Simulation summary

The Na interstitial (Na$_\text{i}$) in wolframite-type magnesium molybdate was studied in the study of a defect (r²SCAN, against HSE06's band edges, with one trapped carrier's self-interaction removed), where its midgap interstitial formation energy E$_{form}$ relative to the elemental phase equals -1.58 eV. The (1 1 2) face of tetragonal Al$_4$Mg$_8$La (I4/mmm, no. 139) was studied in r2SCAN meta-GGA, where its electron work function equals 3.62 eV. Within r2SCAN meta-GGA, BaPd3Cu2 (P6/mmm) is found to have an E$_f$ of -0.38 eV per atom. Within r2SCAN meta-GGA, triclinic TiGa$_4$Mg$_8$O$_{16}$ (P$\bar{1}$, no. 2) is found to have a ρ$_{calc}$ of 4.41 g/cc, a formation energy ΔE$_{cp}$ relative to the most competing phases of 100 meV per atom and an atomisation energy per atom of 5.23 eV per atom. Cs3Bi2Cl6F3 (P-3m1) was studied in HSE06 hybrid DFT, where its E$_f$ equals -1.92 eV per atom. monoclinic WTi$_2$O$_6$ (P2$_1$/c, no. 14) was studied in r²SCAN+U, where its modulus of rigidity equals 104 GPa and its tensile modulus equals 272 GPa. Within r2SCAN meta-GGA, NdRh2P (Cmcm) is found to have an atomic volume of 17.8 A^3/atom. Within r2SCAN meta-GGA, monoclinic Sc$_2$YO$_4$ (Pm, no. 6) is found to have an atomic volume of 11.6 A^3/atom. Within QSGW with the vertex, AgMg2GaSe4 (I-42m) is found to have a bandgap E$_g$ (QSGW + vertex) of 3.24 eV and a minimum direct band gap from QSGW with vertex corrections of 3.24 eV. Within r²SCAN+rVV10, rhombohedral YSb$_3$Te$_6$ (R3m, no. 160) is found to have an atomic volume of 33.1 A^3/atom. An O dopant on a N site (ON) in monoclinic Ca$_5$Si$_2$N$_6$ (C2/m, no. 12) was studied in the study of a defect (r²SCAN+rVV10, against HSE06's band edges, with one trapped carrier's self-interaction removed), where its ΔE$_f$ of the defect at midgap under optimal growth conditions for its formation equals 0.62 eV. hexagonal AlZr$_4$C$_3$ (P6$_3$/mmc, no. 194) was studied in r2SCAN meta-GGA, where its bulk modulus B$_0$ equals 163 GPa. Within B3LYP, cubic Si$_7$C (P$\bar{4}$3m, no. 215) is found to have an E$_f$ of 0.22 eV per atom. Within r²SCAN+rVV10, cubic WZr$_3$N$_6$ (Ia$\bar{3}$, no. 206) is found to have an atomic volume of 12.4 A^3/atom. BaMn2O4 (P21/m) was studied in r²SCAN+rVV10, where its magnetic moment per atom equals 0.00 μ_B/atom. rock-salt InSb (Fm-3m) was studied in r²SCAN+rVV10, where its modulus of rigidity equals 20 GPa and its tensile modulus equals 54 GPa. Experiment gives InSb (F-43m) a shear modulus of 22.1 GPa (isotropic average of measured elastic constants). Experiment gives InSb (zincblende, F-43m) a Young's modulus of 61.9 GPa (isotropic polycrystal average).